Simulation summary

BiSBr, atomically thin sheet, biaxially strained in plane by -1.5% by PBEsol -> average distance from each atom to its closest neighbor 2.811 Å, thickness d from the bottommost to the topmost atom 6.628 Å, minimum first-shell coordination distance d$_{min}$ of Bi 2.772 Å, maximum first-shell Bi–neighbour separation r$_{max}$ 2.889 Å
4H-SiC by PET-OMat-S (machine-learned potential) -> mean atomic volume 10.5 A^3/atom; vs expt.: SiC (R3m): volume = 10.36 Å³/atom (diffraction)
Fe$_{2}$GaP (No. 4) by PBE -> ΔE$_{f}$ -0.29 eV per atom
PbCdSeTe (No. 160) by PET-OMat-S (machine-learned potential) -> frequency of the lowest Γ-point optical mode (negative values denote imaginary frequencies) 43.83 cm-1
B2NP (Imm2) by HSE06 -> calculated minimum direct band gap 0.435 eV
Ru5Pt3 (P-6m2) by PBEsol -> second-order elastic constant C$_{33}$ 521.4 GPa, second-order elastic constant C$_{44}$ 50.42 GPa, Poisson's ratio (Voigt–Reuss–Hill average) 0.351, polycrystalline longitudinal sound velocity 5.329 km s⁻¹, v$_{t}$ (polycrystal) 2.552 km s⁻¹, θ$_{D}$^el 354.6 K
cubic perovskite CsSnF$_{3}$ by PBE -> frequency of the lowest Γ-point optical mode (negative values denote imaginary frequencies) -184.9 cm-1
Mn$_{4}$GaAlB$_{4}$ (No. 12), +0.5% isotropic strain within the (010) plane by CHGNet 0.3.0 (machine-learned potential) -> E$_{strain}$ 0.357 meV atom⁻¹, half-trace of the in-plane stress tensor (compression negative) 1.162 GPa
H$_{4}$CoO$_{2}$BrCl (No. 8), moments aligned ferromagnetically by TPSS -> maximum site-projected spin moment 2.587 μB
Au4In3Sn (Pmm2), -2.4% uniaxial strain along [001] by PBE -> maximum first-shell Au–neighbour separation r$_{max}$ 3.125 Å, average transverse strain 1.068 %
TiSiC$_{2}$ (No. 160) by PBE -> mean atomic volume 11.8 A^3/atom
Ba$_{2}$TiPbO$_{6}$ (No. 123) by MACE-MPA-0 (machine-learned potential) -> G$_{VRH}$ 69.62 GPa, VRH Young's modulus 175.7 GPa, second-order elastic constant C$_{11}$ 218.3 GPa, second-order elastic constant C$_{12}$ 74.49 GPa, second-order elastic constant C$_{13}$ 74.49 GPa, second-order elastic constant C$_{33}$ 225.0 GPa
Cd$_{2}$MnSiO$_{6}$ (No. 225) by MACE-MPA-0 (machine-learned potential) (remark: not the ground state) -> mean atomic volume 10.2 A^3/atom
AlBN$_{2}$ (No. 156), -2% axial strain in the [11$\bar{2}$0] direction by PBEsol+D3(BJ) -> average electron effective mass 0.49 m_0
AuScSe$_{2}$ (No. 156), -1.2% isotropic strain within the (11$\bar{2}$0) plane by PET-OMAD-S (machine-learned potential) -> frequency of the lowest Γ-point optical mode (negative values denote imaginary frequencies) 63.59 cm-1
KLaTi$_{2}$O$_{6}$ (No. 25) by SevenNet-l3i5 (machine-learned potential) -> mean atomic volume 12.3 A^3/atom
hexagonal close-packed Ti, +0.5% axial strain in the [1$\bar{1}$00] direction by MEAM (force field) (remark: without LO-TO splitting) -> top zone-centre optical mode 257 cm-1
Zn$_{6}$S$_{3}$SeTe$_{2}$ (No. 156), -1.6% isotropic strain within the (0001) plane by PBEsol -> E$_{strain}$ 5.134 meV atom⁻¹, half-trace of the in-plane stress tensor (compression negative) -2.147 GPa
t-ZrO$_{2}$, +1% isotropic strain within the (110) plane by PBEsol -> mean atomic volume 11.3 A^3/atom; vs expt.: unstrained ZrO2 (P42/nmc): volume = 11.16 Å³/atom (diffraction)
AuCu$_{2}$Sn$_{3}$ (No. 8), +0.75% isotropic strain within the (001) plane by r²SCAN -> unit cell dimension a 12.79 Å, b 4.267 Å, lattice parameter c 8.909 Å, ρ 9.295 g cm⁻³, average distance from each atom to its closest neighbor 2.618 Å, minimum first-shell coordination distance d$_{min}$ of Cu 2.506 Å
PbSi3Ge4 (Amm2) by LAK -> ΔE$_{f}$ 0.18 eV per atom
C$_{5}$Si$_{7}$ (No. 156) by PBEsol -> ρ 3.034 g cm⁻³, average distance from each atom to its closest neighbor 1.855 Å, unit cell dimension a 3.124 Å, lattice parameter c 16.62 Å, average C-site bond length (4 nearest neighbors) 1.883 Å
CaSrO$_{4}$ (No. 97), +1.5% axial strain in the [001] direction by CHGNet 0.3.0 (machine-learned potential) (remark: without LO-TO splitting) -> top zone-centre optical mode 818 cm-1
LuTaO$_{4}$ (No. 115), at p = 4 GPa by PBEsol -> mean atomic volume 10.6 A^3/atom; vs expt.: LuTaO4 (P2/c) at ambient pressure: volume = 11.92 Å³/atom (diffraction)